First-principles data

Crystal; Symmetry; System; Theory; Result; expt.
ZrTi2VO8; Cm; -; r²SCAN; largest spin moment on one atom 0.989 μB; -
La3Mn5TiO14; P321; -; PBE+U; largest spin moment on one atom 4.260 μB; -
Cs2TlFeF6; Fm-3m; -; GGA-PBE; largest spin moment on one atom 4.297 μB; -
colquiriite-type LiCaCrF6; -; FM spin arrangement; r²SCAN; largest spin moment on one atom 2.846 μB; -
LiCrO2; C2/m; -; RPBE; largest spin moment on one atom 2.700 μB; LiCrO2 (R-3m): ordered moment 2.68 μB (for Cr, neutron diffraction)
ilmenite-type MnSnO3; -; -; r²SCAN; largest spin moment on one atom 4.421 μB; -
Ba3V2IrO9; P6_3/mmc; -; PBE+U; largest spin moment on one atom 0.960 μB; -
SrCo3Sn4O12; Im-3; -; r²SCAN; largest spin moment on one atom 2.650 μB; -
FeZnAsCl; Cm; biaxially strained by +1.2% in the (001) plane; PBE+D3(BJ); "largest spin moment on one atom 3.168 μB; energy relative to the unstrained cell 1.309 meV/atom; mean in-plane stress, positive in tension 0.796 GPa"; -
RbNa2CrO3; Pnma; -; PBE+U; largest spin moment on one atom 2.980 μB; -
BaMn2Sb2; I4/mmm; -; DFT-LDA; largest spin moment on one atom 3.365 μB; ordered moment 3.83 μB (for Mn, at 6 K, by neutron diffraction, on a single crystal)
TiGaO3; R3c; -; HSE; largest spin moment on one atom 0.696 μB; -